Formula	Symmetry	Case	Method	Calculated VBM–CBM gap [eV]	experiment
tantalum diantimonide (TaSb2)	P4/nmm	on the lattice of HfSb2	HSE06 hybrid DFT	0.0	unstrained TaSb2 (C2/m): band gap 0 eV (a metal, no gap)